DFT results

| Compound | Space group | Case | Theory | Remark | Work function Φ [eV] | expt. |
|---|---|---|---|---|---|---|
| Co2Pt(001) slab | I41/amd, #141 | 5.5 Å thick film | PBEsol | - | 5.18 | - |
| TiIrCoGe | I-4m2 | (100) surface, 9.6 Å film | HISS | doubtful | 4.14 | - |
| Sc3Zr | - | (0001)-oriented film, ≈8 Å thick, Sc → Hf substitution at the outermost Sc sites | PBEsol | - | 4.29 | - |
| CrIrGa2(110) slab | Fm-3m, #225 | 8.5 Å thick film | LDA | - | 4.89 | - |
| V2Fe(11-20) slab | P-3m1, #164 | 8.1 Å thick film | r²SCAN | - | 4.72 | - |
| NiCuAl(010) slab | Cmcm, #63 | 11.7 Å thick film | N12 | - | 4.43 | - |
| 1T-PdSe2(11-20) slab | - | 9.4 Å thick film | r²SCAN | - | 5.00 | PdSe2 (puckered pentagonal layered, Pbca): work function = 4.88 eV (film, 20 layers, Kelvin probe force microscopy) |
| HoCoGe2(001) slab | Cmcm, #63 | 4.1 Å thick film | PBEsol | - | 3.63 | - |